Crystal & Symmetry & Case & Method & Remark & Result & expt. \\
\hline
In2Al4P5As & P3m1 & neutral P-site vacancy (site 5 of 5), periodic cell with 48 atoms & hybrid DFT (HSE06) & - & theoretical energy gap between occupied and unoccupied states 0.000 eV & - \\
GeSi3 & Pmmn & (100) surface, 11.7 Å film, hydrogen-capped & HISS & - & EA 3.29 eV & - \\
Li2CaMgCl6 & R3 & Sb substituting for Mg, 1 in 4 & DFT (PBEsol) & - & net spin magnetisation per cell 1 Bohr magnetons; largest local magnetic moment (spin contribution) 0.400 Bohr magnetons & - \\
Hf5Fe4Zn & P4/mmm & (110) surface, 8.8 Å film & DFT (PBEsol) & - & average nearest-neighbor distance 2.590 Å; slab thickness d between the centres of the outermost atoms 6.739 Å; shortest interatomic distance 2.474 Å & - \\
In3Te4 & R-3m & Nb substituting for In (site 1 of 2), 1 in 12 & hybrid DFT (HSE06) & - & density of states N(E) averaged over approximately EF ± 0.4 eV 0.371 states/eV per atom & - \\
PtTe2 & P63mc & sheet, 4 layers & r2SCAN+rVV10 & - & electron work function 4.42 eV & PtTe2 (1T, P-3m1): work function 4.65 eV (single crystal, (001) face, ultraviolet photoelectron spectroscopy) \\
NiAs-type AlP & P63/mmc & - & HISS & - & density of states N(E) averaged over approximately EF ± 0.4 eV 0.089 states/eV per atom & - \\
Ta2NbWC4 & R3m & - & DFT (PBEsol) & - & density of states N(E) averaged over approximately EF ± 0.2 eV 0.342 states/eV per atom; Hill shear modulus 219.5 GPa; Young's modulus (Voigt–Reuss–Hill average) 544.4 GPa; elastic stiffness constant C11 624.9 GPa; elastic stiffness constant C12 187.4 GPa; elastic stiffness constant C13 234.6 GPa & - \\
Zr2CuZn6 & P-3m1 & - & DFT (PBEsol) & - & density of states N(E) averaged over approximately EF ± 0.2 eV 0.562 states/eV per atom & - \\
SrRhGa & P4/nmm & (101) surface, 11.2 Å film & DFT (PBEsol) & - & density of states N(E) averaged over approximately EF ± 0.2 eV 0.799 states/eV per atom & - \\
Y2ScAlO6 & P21/c & - & DFT (PBEsol) & - & lowest optical-branch frequency at the BZ center (negative for an imaginary mode) 113.8 cm-1 & - \\
RhNi2Zn3 & P4/mmm & - & DFT (r2SCAN) & - & density of states N(E) averaged over approximately EF ± 0.4 eV 0.382 states/eV per atom & - \\
FeN4 & P-1 & (110) surface, 3.6 Å film & MVS & - & density of states N(E) averaged over approximately EF ± 0.2 eV 0.166 states/eV per atom; spin polarization ratio near the Fermi energy -99.94 %; largest local magnetic moment (spin contribution) 2.848 Bohr magnetons & - \\
BaV2O6 & P21/c & (010) surface, 5.3 Å film & DFT (r2SCAN) & - & average nearest-neighbor distance 1.778 Å; slab thickness d between the centres of the outermost atoms 5.319 Å; shortest interatomic distance 1.623 Å & - \\
ThFeH6 & R-3m & neutral Th-site vacancy, periodic cell with 32 atoms & hybrid DFT (HSE06) & - & theoretical largest gap near EF 2.569 eV; theoretical energy gap between occupied and unoccupied states 2.569 eV & - \\
Pb3SSe2 & P-3m1 & - & DFT (PBEsol) & - & formation energy -0.54 eV atom⁻¹ & - \\
Y5SnSe4(100) slab & I4/m & 9.2 Å thick film & DFT (r2SCAN) & - & average nearest-neighbor distance 2.799 Å; slab thickness d between the centres of the outermost atoms 8.431 Å; shortest interatomic distance 2.717 Å & - \\
Ni5SnSe2 & I4/mmm & free-standing 2D crystal, 2 ML & PBEsol+DMFT & - & max. long-lived d moment (PM state) 0.106 Bohr magnetons; largest equal-time local magnetic moment of any d shell 1.021 Bohr magnetons; mass enhancement factor 1.425 & - \\
Cu3VS2Te2 & Cmm2 & Ag substitutional on Cu (site 2 of 2), 1 of 12 replaced & r2SCAN+rVV10 & - & substitutional energy 0.48 eV & - \\
ZnS & Cm & Si substituting for Zn (site 2 of 5), 1 in 15 & DD-r2SCANH & - & theoretical largest gap near EF 2.410 eV; theoretical energy gap between occupied and unoccupied states 2.410 eV & undoped ZnS (phase not stated): band gap 3.68 eV (bulk, approximate value) \\
CuCNS & P63mc & Ta substituting for Cu, 1 in 8 & hybrid DFT (HSE06) & - & net spin magnetisation per cell 2 Bohr magnetons & - \\
ordered Sb2Se0.5Te2.5 & P2/m & free-standing 2D crystal, 2 ML & r2SCAN+D3(BJ) & - & cleavage energy 0.33 J/m² & - \\
La3CuO6 & Cmc21 & neutral O-site vacancy (site 2 of 4), 40 atoms per supercell, pure elements as reference & DFT (PBEsol) & - & energy of formation 0.68 eV & - \\
NbCo & Pnma & (001) surface, 5.0 Å film & DFT (r2SCAN) & - & density of states N(E) averaged over approximately EF ± 0.2 eV 0.730 states/eV per atom & - \\
In6GaAs2Sb5 & Cm & neutral Sb vacancy (site 5 of 5), 42-atom cell, from the pure elements & AM05 & doubtful: it includes the strain energy of another functional's geometry & energy of formation 2.02 eV & - \\
ordered Ag2S0.5Se0.5 & P4mm & - & DFT (LDA) & - & theoretical largest gap near EF 0.447 eV; theoretical energy gap between occupied and unoccupied states 0.447 eV & - \\
PbO2 (lead dioxide) & Pnma & Y substitutional on Pb, 1 of 8 replaced & DFT (LDA) & - & density of states N(E) averaged over approximately EF ± 0.4 eV 0.775 states/eV per atom & - \\
ordered Sc5Sb1.5As1.5 & P-62m & - & DFT (r2SCAN) & - & lattice constant a 8.198 Å; unit cell dimension c 5.814 Å & - \\
Fe8N(101) slab & I4/mmm & 4.1 Å thick film & DFT (PBEsol) & - & density of states N(E) averaged over approximately EF ± 0.2 eV 0.973 states/eV per atom; spin polarization ratio near the Fermi energy -50.70 %; largest local magnetic moment (spin contribution) 2.777 Bohr magnetons & - \\
Sc2Zn2O5 & P-3m1 & - & DFT (PBEsol) & without LO-TO splitting & highest-frequency Γ mode without LO–TO splitting 575 cm-1 & - \\
Cr3Si-type Mo3Al & - & Bi substitutional on Al, 1 of 8 replaced & DFT (r2SCAN) & - & substitutional energy 2.88 eV & - \\
WMo2Ru3(11-20) slab & P-6m2 & 8.2 Å thick film & DFT (r2SCAN) & - & surface energy σ 2.77 J/m² & - \\